Calculated properties

According to GFN1-xTB (tight binding), SnPt3SSe7 (P3m1) (+1.6% biaxial strain in the (0001) plane) has a cell volume per atom of 18.8 Å³ per atom.

According to rev-vdW-DF2, SiO2 (Cc) (-3.6% uniaxial strain along [010]) has a cell volume per atom of 14.0 Å³ per atom. In experiments on unstrained SiO2 (Cc), the volume is 14.74 Å³/atom (diffraction).

At the PET-OMAD-S (machine-learned potential) level, ZnMgSi2O6 (R3) shows a cell volume per atom of 8.9 Å³ per atom.

At the PBE level, Au (gold) shows a cell volume per atom of 17.9 Å³ per atom. In the lab, it shows a volume of 16.96 Å³/atom (diffraction).

According to rigid-ion Morse (force field), ZrO2 (P42/nmc) (+2.4% biaxial strain in the (001) plane) (remark: doubtful) has a cell volume per atom of 11.5 Å³ per atom. Measurements on unstrained ZrO2 (P42/nmc) find a volume of 11.13 Å³/atom (diffraction).

At the CHGNet 0.3.0 (machine-learned potential) level, PbLi2Si (P63/mmc) (under 1 GPa) shows a cell volume per atom of 20.7 Å³ per atom.

At the SevenNet-0 (machine-learned potential) level, löllingite-type ruthenium diarsenide (uniaxial strain ε = +0.5% along [010]) shows a cell volume per atom of 17.3 Å³ per atom. Experimentally, unstrained RuAs2 (Pnnm) has a volume of 16.61 Å³/atom (diffraction).

According to PBE, RbAlO2 (rubidium aluminate) (Pna21) (-2% biaxial strain parallel to (001)) has a cell volume per atom of 15.8 Å³ per atom. When unstrained RbAlO2 (Fd-3m) is measured, the volume is 15.47 Å³/atom (diffraction).